Simulation summary

InB7N8 (space group Amm2), at 2 GPa by rev-vdW-DF2 => lattice constant a 2.589 Å, lattice constant b 12.57 Å, lattice constant c 9.349 Å, density 3.300 g/cm³, mean distance to the nearest neighbour 1.479 Å, shortest distance from N to its first shell of neighbours 1.346 Å
Cr3Te (space group Fm-3m) by DFT (PBE) (remark: doubtful) => calculated band gap 0.00 eV
RuNi3GeSi3 (space group R3) by MACE-MPA-0 (machine-learned potential) => shear modulus (Hill average) 66.65 GPa, Young's modulus (Hill average) 178.0 GPa, elastic constant C11 265.8 GPa, elastic constant C12 126.7 GPa, elastic constant C13 143.7 GPa, elastic constant C33 265.5 GPa
Mg5ZnO6 (space group C2/m), -3% biaxial strain in the (001) plane by DFT (PBE) => volume 9.3 Å³ per atom
InGaAl4N6 (space group Cm), -2.25% strain along the [100] axis, no transverse cell relaxation by DFT (PBEsol) => mean distance to the nearest neighbour 1.897 Å, shortest distance from Al to its first shell of neighbours 1.845 Å, longest distance from Al to its first shell of neighbours 1.945 Å
ScBN2 (space group P3m1) by DFT (PBE) => calculated smallest direct gap 2.139 eV
GeBi2Te4 (space group I-4m2) by DFT (PBE) => volume 34.0 Å³ per atom; vs measured: GeBi2Te4 (R-3m): volume = 29.61 Å³/atom (diffraction)
B4AlNP4 (space group R3m) by DFT (r2SCAN) => hole mass (harmonic mean over directions) 0.400 m_e
ordered InP0.75As0.25 (space group Amm2) by r2SCAN+rVV10 => calculated band gap 0.77 eV
wurtzite CdTe, Cmc21 symmetry before relaxation by PET-OMat-S (machine-learned potential) => bulk modulus 32 GPa; vs measured: CdTe (zincblende, F-43m): bulk modulus = 42 GPa (powder, high-pressure XRD)
ordered In0.5Al0.5N (space group P3m1), uniaxial strain ε = -0.75% along [0001] by DFT (r2SCAN) => energy relative to the unstrained cell 0.702 meV/atom, uniaxial stress, positive in tension -2.254 GPa
LiAlBiNbO6 (space group Pm) by vdW-DF-cx => volume 11.9 Å³ per atom
VMoO5 (space group I4mm) by vdW-DF-C09 => density of states within about 0.2 eV of the Fermi level 0.285 states/eV per atom
K2HfF6 (space group C2/c) by DFT (PBEsol) => shortest distance from Hf to its first shell of neighbours 2.027 Å, longest distance from Hf to its first shell of neighbours 2.184 Å
GaVGe2 (space group P3m1) by DFT (PBE) => density of states within about 0.4 eV of the Fermi level 0.726 states/eV per atom, spin polarisation near the Fermi level 5.67 %
FeSn2 (space group P4/mmm) by DFT (PBE) => formation energy 0.12 eV per atom